Dy₂O₂IBr in P4mm was studied in r²SCAN+rVV10, where its V/N equals 21.8 Å^3/atom.
CuGa5Se8 in P-42m (temperature: 300, mass of: Cu, mass: 107.9) was studied in Boltzmann equation in the hybrid HSE06, with Cu's mass set to 107.9, where its direction-averaged lattice thermal conductivity κ_lat at 300 K from the HSE06 phonon BTE with one element's atomic mass altered equals 4.89 W/(m K), its largest eigenvalue of the κl tensor at 300 K (Peierls–Boltzmann equation, HSE06, mass of one species rescaled) equals 5.68 W/(m K), its lattice thermal conductivity along the least conductive direction at 300 K (BTE, HSE06, atomic mass of one element changed) equals 3.30 W/(m K), its lattice thermal conductivity anisotropy ratio κ_max/κ_min at 300 K (BTE, HSE06, one element's mass changed) equals 1.72, its isotopically pure κ_lat at 300 K (orientational average, phonon BTE, HSE06, mass substitution on one element) equals 4.98 W/(m K) and its average fractional linewidth Γ/ω at T = 300 K from the HSE06 phonon BTE with a fictitious mass for one atomic species equals 1.13 %.
Within r2SCAN, a (101̄) slab of Ba₂SiSe₄ in P2₁/m is found to have a surface energy γ of 0.25 J/m2.
Within rev-vdW-DF2, Bi₂Sn₂S₅ in P3̄m1 is found to have a heat of formation of -0.45 eV/atom.
The (010) surface of AuGaTeSe in Cc was studied in r²SCAN+rVV10, where its surface energy γ equals 0.43 J/m2.
Within r2SCAN, Cu₄Au₃Al₂ in P1̄ is found to have a net spin moment of 0.00 μB per atom.
Fe₂Mo₃O₁₂ in Pbcn was studied in r²SCAN+U, with HSE06's ε∞, where its static dielectric constant equals 10.3.
Y2NiGe6 in Amm2 was studied in r2SCAN, where its V/N equals 19.1 Å^3/atom.
Ni₃In₂S₂ shandite was studied in linear response in r²SCAN, where its EPC constant λ (r2SCAN, SOC-corrected where applicable) equals 0.24.
Within phonons alone in r²SCAN, at 300 K, eta2-CuAl in C2/m is found to have an electronic mean free path ℓ at T = 300 K from r²SCAN, with any spin–orbit coupling correction included of 26.8 nm and an intrinsic (phonon-limited) resistivity ρ at 300 K of 4.79 uOhm cm. In the lab, it shows a resistivity of 11.4 μΩ cm.
La₃Ga₅O₁₂ in Ia3̄d was studied in r2SCAN, where its V/N equals 12.7 Å^3/atom.
AgGaSeS in Cc was studied in r2SCAN, where its κph,a (300 K, r2SCAN BTE) equals 0.76 W/(m K), its κL along b at 300 K (r2SCAN, phonon BTE) equals 0.68 W/(m K), its lattice contribution to the c-axis thermal conductivity at 300 K from Boltzmann transport theory at the r2SCAN level equals 0.80 W/(m K), its Λ50 at 300 K (phonon BTE, r2SCAN) equals 6.4 nm, its directionally averaged lattice thermal conductivity κl at 300 K for a monoisotopic composition (Peierls–Boltzmann equation, r2SCAN) equals 0.73 W/(m K) and its relative weight of four-phonon processes in the scattering of heat-conducting phonons at 300 K (r2SCAN Boltzmann transport) equals 27.6 %.
Within r²SCAN+rVV10, Pr2Tb3Ga4 in Pnma is found to have a V/N of 25.9 Å^3/atom.
PtAlGe in F4̄3m was studied in r2SCAN, where its modulus of rigidity (G) equals 31 GPa and its Young's modulus (Y) equals 87 GPa.
Within r2SCAN, La3RhSn in Pnma (wavelength: 633, thickness: 10) is found to have an average 400–700 nm optical absorption per particle volume for a small spherical nanoparticle in water of 16.7 μm² per μm³, an average 700–1350 nm optical absorption per particle volume for a small spherical nanoparticle in water of 5.8 μm² per μm³ and a mean interband contribution to Im ε between 800 and 2500 nm of 25.0.
Within r²SCAN+U, SrNi₂F₆ in P3̄1m is found to have a V/N of 13.9 Å^3/atom.
Within r2SCAN, Hf2VAl3 in R-3m is found to have a maximum local magnetic moment of 1.91 Bohr magnetons, a μ_0M_s of 0.00 T, a Fermi-level spin polarization magnitude of 0.00 % and an energetic preference for ferromagnetism over the lowest-lying alternative ordering of -292 meV per magnetic atom.
DyRh₂Si₂ in P4/nmm was studied in r2SCAN (remark: 4f moments left out), where its net spin moment equals 0.00 μB per atom.
alpha-Ta₂C was studied in r2SCAN, where its second-largest principal plasma energy ħω_p as a fraction of the largest equals 0.91, its solar absorptance αs (flat surface) equals 46 %, its luminous transmittance in daylight (10 nm film) equals 24 %, its localised surface plasmon Q factor (−ε1/ε2) for 633 nm light equals 0.00, its R(633 nm) equals 50 % and its reflectance difference between polarizations at 633 nm equals 2 points.
Within r2SCAN, the (100) surface of Ca2InRuO6 in C2/m (remark: perhaps lowered by a distortion) is found to have a surface energy γ of 1.23 J/m2.
Within Boltzmann equation in the hybrid HSE06, normal spinel MnGa₂O₄ is found to have a κC/(κP + κC) at 300 K (phonon BTE, HSE06) of 3.69 % and an average phonon linewidth as a percentage of frequency at 300 K from a BTE calculation at the HSE06 level of 1.88 %.
Within r²SCANh, Ga4SnO8 in C2/m is found to have a net spin moment of 0.00 μB per atom.
Bi₄MgSe₇ in P3̄m1 was studied in r²SCAN+rVV10, where its crystallographic density Dx equals 7.06 g/cc and its atomization energy per atom equals 3.16 eV/atom.
Y₃Ge₂ in P4/mbm was studied in r²SCAN, from the optical spectrum, where its free-carrier plasma energy equals 2.71 eV.
Within HSE06, Bi₂O₂(SO₄) in C2/c is found to have a heat of formation of -1.34 eV/atom.
Within MS2, D019 Mg₀.₂₅Cd₀.₇₅ is found to have a V/N of 20.5 Å^3/atom. In the lab, it shows a volume of 21.22 Å³/atom (diffraction).
Rb₂ZrSi₃O₉ in P6₃/m was studied in HSE06, where its computed bandgap energy equals 6.66 eV.
Within r²SCAN, for the best-conducting or the mean polarisation, Ni9SiSb2 in P4/mmm (remark: above a zero of ε1 at 0.60 eV that is too damped to count) is found to have a lowest plasmon excitation energy (polarization-averaged or polarized along the best-conducting direction) of 17.80 eV.
LaHo3S6 in P21/m was studied in r2SCAN, where its κph,a (300 K, r2SCAN BTE) equals 2.57 W/(m K), its κL along b at 300 K (r2SCAN, phonon BTE) equals 4.31 W/(m K), its lattice contribution to the c-axis thermal conductivity at 300 K from Boltzmann transport theory at the r2SCAN level equals 3.43 W/(m K), its Λ50 at 300 K (phonon BTE, r2SCAN) equals 40.3 nm, its directionally averaged lattice thermal conductivity κl at 300 K for a monoisotopic composition (Peierls–Boltzmann equation, r2SCAN) equals 3.46 W/(m K) and its relative weight of four-phonon processes in the scattering of heat-conducting phonons at 300 K (r2SCAN Boltzmann transport) equals 4.0 %.
BiNiSe in P2₁3 was studied in r²SCAN+rVV10 (remark: the magnetic order is undecided), where its maximum local magnetic moment equals 0.12 Bohr magnetons, its μ_0M_s equals 0.02 T, its Fermi-level spin polarization magnitude equals 31 % and its energetic preference for ferromagnetism over the lowest-lying alternative ordering equals 0.0 meV per magnetic atom.
Within r2SCAN, the (111) surface of VCrC in P21212 is found to have a surface energy γ of 2.64 J/m2.
Within r²SCAN+DMFT at 600 K with no U on the anions, TiIrO₄ in Cmmm is found to have a ratio of DMFT to DFT optical spectral weight up to 0.5 eV of 90 %, a light transmittance τv (10 nm film, DMFT) of 70 %, a DMFT solar absorptance of a flat metal surface of 72 %, an α(633 nm) from DMFT of 5.2 per μm, a R(633 nm) from DMFT of 18 % and a band gap in the paramagnetic state (DMFT optics) of 0.0 eV.